SnZnTeSe (space group R3m) | HSE (remark: doubtful: the step to a band edge, which was taken from another method's bands, may not hold here) | calculated direct band gap 0.630 eV
rhombohedral BiI3, two-dimensional crystal, 4L | HSE06+D3(BJ) | calculated direct band gap 3.074 eV [measured: bulk BiI3 (R-3): smallest direct gap = 1.96 eV (single crystal, spectroscopic ellipsometry)]